Computed values

Q: What does r2SCAN meta-GGA give for tetragonal Na5Ba4SrMg5Ga5Se20 (I-4, No. 82)?
A: The static k value is 10.7.

Q: What does PBEsol+U give for monoclinic KNaMo2O4 (C2/m, No. 12)?
A: The static k value is 9.6.

Task: estimate the r2SCAN+U+rVV10 result for monoclinic TaVO5 (Cc, No. 9).
Answer: static k value 30.8

Q: What does r2SCAN meta-GGA give for monoclinic Mg2Si5O12 (P2/c, No. 13)?
A: The static k value is 6.1.

Task: estimate the r2SCANh result for triclinic TlScZr3Ti4O16 (P1, No. 1).
Answer: static k value 14.6

Task: estimate the r2SCAN+U, with HSE06's ε∞ result for tetragonal gadolinium cuprate (I4/mmm, No. 139).
Answer: static k value 18.3
Experimentally, it has a static permittivity of 13.5 (single crystal, in the basal plane, 300 K, infrared reflectance).

Task: estimate the r2SCANh result for KNbO2 (P63/mmc).
Answer: static k value 10.8

Q: What does r2SCAN meta-GGA give for orthorhombic Si3P3H (Pnma, No. 62)?
A: The static k value is 7.9.

Task: estimate the HSE06 hybrid DFT result for Ba2MgB6O12 (R-3).
Answer: static k value 7.7

Task: estimate the r2SCAN+U, with HSE06's ε∞ result for Cr4Ti5GeO18 (P1).
Answer: static k value 23.0

Q: What does r2SCAN+rVV10 give for triclinic ZnIn3AsS4 (P1, No. 1)?
A: The static k value is 9.9.

Task: estimate the r2SCAN meta-GGA result for monoclinic sodium niobium oxide (Pc, No. 7).
Answer: static k value 56.2
In experiments on NaNbO3 (perovskite, Pbcm), the static permittivity is 350.